First-principles data

Q: What does GFN1-xTB (tight binding) give for Ti$_2$NbVN$_4$ in C2/m?
A: The bulk elastic modulus is 240 GPa.

Q: What does DFT-PBE give for C15 CaPd$_2$?
A: The bulk elastic modulus is 94 GPa.

Task: estimate the PBE+D3(BJ) result for ordered In$_{0.25}$Ga$_{0.75}$Se$_{0.25}$S$_{0.75}$ in P3m1.
Answer: bulk elastic modulus 32 GPa

Q: What does PET-OMat-S (machine-learned potential) give for Pt2Ni2GeSi3 in Pm?
A: The bulk elastic modulus is 160 GPa.

Task: estimate the DFT-PBE result for LaYAl$_2$O$_6$ in Imm2.
Answer: bulk elastic modulus 183 GPa

Q: What does PET-OMAD-S (machine-learned potential) give for Cs2AgInBr3Cl3 in Cmmm?
A: The bulk elastic modulus is 23 GPa.

Q: What does MACE-MPA-0 (machine-learned potential) give for B$_4$P$_2$AsSb in Pmm2?
A: The bulk elastic modulus is 158 GPa.

Task: estimate the SevenNet-0 (machine-learned potential) result for NbWMo$_2$ in Fm-3m.
Answer: bulk elastic modulus 257 GPa

Task: estimate the DFT-r2SCAN result for ScGaO3 in R3c.
Answer: bulk elastic modulus 194 GPa

Task: estimate the DFT-PBE result for HfGeN$_2$ in P4/mmm.
Answer: bulk elastic modulus 190 GPa

In experiments on NiFe2 (alloy, Fm-3m), the bulk modulus is 101.6 GPa (298 K, adiabatic).
Q: What does MEAM (force field) give for NiFe$_2$ in I4/mmm?
A: The bulk elastic modulus is 174 GPa.

Task: estimate the DFT (LDA) result for BaTaO$_3$ in Pm-3m.
Answer: bulk elastic modulus 213 GPa

Task: estimate the SevenNet-l3i5 (machine-learned potential) result for Ruddlesden-Popper La$_2$CoO$_4$ in I4/mmm.
Answer: bulk elastic modulus 123 GPa

Task: estimate the DFT-PBEsol result for Mg$_2$AsCl in P3m1.
Answer: bulk elastic modulus 46 GPa

As measured, S (orthorhombic, Fddd) has a bulk modulus of 7.7 GPa.
Q: What does PET-MAD-S 1.6 (machine-learned potential) give for S in P3$_1$21?
A: The bulk elastic modulus is 10 GPa.

Task: estimate the PET-OMAD-S (machine-learned potential) result for ordered Ga$_{0.875}$Al$_{0.125}$Sb$_{0.25}$As$_{0.75}$ in R3.
Answer: bulk elastic modulus 56 GPa

Q: What does SevenNet-l3i5 (machine-learned potential) give for ordered Ta$_{0.75}$Nb$_{0.25}$C in P2/c?
A: The bulk elastic modulus is 317 GPa.

Q: What does PET-MAD-S 1.6 (machine-learned potential) give for TiGeC$_2$ in P6$_3$mc?
A: The bulk elastic modulus is 161 GPa.

In experiments on Ru (P63/mmc), the bulk modulus is 320.8 GPa (300 K).
Task: estimate the DFT-PBE result for Ru in Fm-3m.
Answer: bulk elastic modulus 308 GPa

Task: estimate the SevenNet-l3i5 (machine-learned potential) result for EuSiSb$_2$ in P3m1 (remark: doubtful: it relaxed to a cell whose proportions differ from the given one's by over 8%).
Answer: bulk elastic modulus 28 GPa

Q: What does MACE-MPA-0 (machine-learned potential) give for CdPt$_3$ in Pm-3m (cell parameters taken from MnPt$_3$)?
A: The bulk elastic modulus is 271 GPa.

Task: estimate the MACE-MPA-0 (machine-learned potential) result for CuGaBSe$_4$ in I-4.
Answer: bulk elastic modulus 42 GPa

Q: What does rSCAN give for ordered Sc$_{0.5}$Al$_{0.5}$N in P4/mmm?
A: The bulk elastic modulus is 234 GPa.

Q: What does PET-OMat-S (machine-learned potential) give for VCoSi in F-43m?
A: The bulk elastic modulus is 190 GPa.